compound	symmetry	case	theory	remark	result	lab value
Sr$_{2}$Au$_{2}$GeSi	P4mm, #99	-	PET-OMat-S (machine-learned potential)	-	volume 25.1 Å³ per atom	-
zirconium germanate	I4$_{1}$/a, #88	-1.5% biaxial strain in the (001) plane	DSH	-	calculated smallest direct gap 7.485 eV	-
VZn$_{3}$	Cmcm, #63	-	WC	doubtful: it includes the strain energy of another functional's geometry	energy relative to the Pm-3m structure 109.3 meV/atom	-
AgLi2LaP2	P-3m1	+3% uniaxial strain along [0001], other dimensions held	DFT-r2SCAN	-	calculated band gap 0.71 eV	-
BaMgHg$_{2}$Al$_{2}$	P$\bar{3}$m1, #164	-	DFT-PBEsol	without LO-TO splitting	highest zone-center phonon 252 cm⁻¹	-
Mo$_{3}$Sn	P4/mmm, #123	-	DFT-HSE06	-	formation energy 0.31 eV per atom	-
wurtzite InP	P63mc	+0.75% uniaxial strain along [1-100]	PET-MAD-S 1.6 (machine-learned potential)	-	volume 25.8 Å³ per atom	unstrained InP (F-43m): volume 25.41 Å³/atom (diffraction)
Ba$_{2}$SrSb$_{2}$	P$\bar{3}$m1, #164	-	PET-OMat-S+D3(BJ) (machine-learned potential)	-	volume 41.8 Å³ per atom	-